Computed values

monoclinic Mg3Pd6Ag2Au (C2/m) by PET-OMAD-S (machine-learned potential) → volume 15.5 Å^3/atom
SrLaCdIn (F-43m) by GGA-PBEsol → volume 30.4 Å^3/atom
ZrCo2P2 (P-3m1), at 3 GPa by LDA → volume 13.3 Å^3/atom
KNbO3 (Amm2) by r2SCAN+D3(BJ)-ATM → volume 12.9 Å^3/atom [experiment: volume 12.94 Å³/atom (diffraction)]
CsRb3Se2 (P-4m2) by GGA-PBEsol → volume 43.4 Å^3/atom
HfTi2Rh2NiAl3 (Amm2) by HSE → volume 15.1 Å^3/atom
rhombohedral HgGa4P4Se (R3m), (0001)-plane biaxial strain: -0.75% by GGA-PBEsol → volume 21.2 Å^3/atom
orthorhombic Cs2AuAs (Cmcm), under 6 GPa by rSCAN → volume 30.2 Å^3/atom
cubic Cs3SeO4H (P-43m) by B1WC → volume 24.7 Å^3/atom
MgZn5 (P-62m) by PET-OMat-S (machine-learned potential) → volume 16.0 Å^3/atom
monoclinic Ba2MgIn3 (Cm), (001)-plane biaxial strain: -1.5% by SevenNet-l3i5 (machine-learned potential) → volume 33.0 Å^3/atom
rhombohedral CoTaO3 (R-3) by GGA-PBEsol → volume 10.7 Å^3/atom
monoclinic Fr2Ga2As2O (C2/m) by HSE → volume 27.9 Å^3/atom
cubic Na3SeO4F (P-43m) by WC → volume 14.1 Å^3/atom
tetragonal Zn4Cu4As3P (I4mm) by GGA-PBEsol → volume 14.8 Å^3/atom
Nb2MoAlC2 (P63mc) by rev-vdW-DF2 → volume 13.0 Å^3/atom
monoclinic Pb4Se2STe (Pm) by LDA → volume 34.0 Å^3/atom
monoclinic Zr2TiS3H3Cl3 (Cm) by LDA → volume 15.1 Å^3/atom
trigonal ZrV2S4Se2 (P-3m1), (0001)-plane biaxial strain: -1.5% by rVV10 → volume 20.4 Å^3/atom
tetragonal KAgC2 (P4/mmm), (110)-plane biaxial strain: -0.75% by r2SCAN+D3(BJ)-ATM → volume 23.1 Å^3/atom
orthorhombic TiVSi2 (Pmn21) by GGA-PBEsol → volume 13.6 Å^3/atom
tetragonal MgAg2SiTe4 (I-4) by PET-OMat-S (machine-learned potential) → volume 32.0 Å^3/atom
tetragonal IrNiCu (I4mm) by AM05 → volume 12.0 Å^3/atom
orthorhombic SrZn2AlSi (Imm2) by optB86b-vdW → volume 19.6 Å^3/atom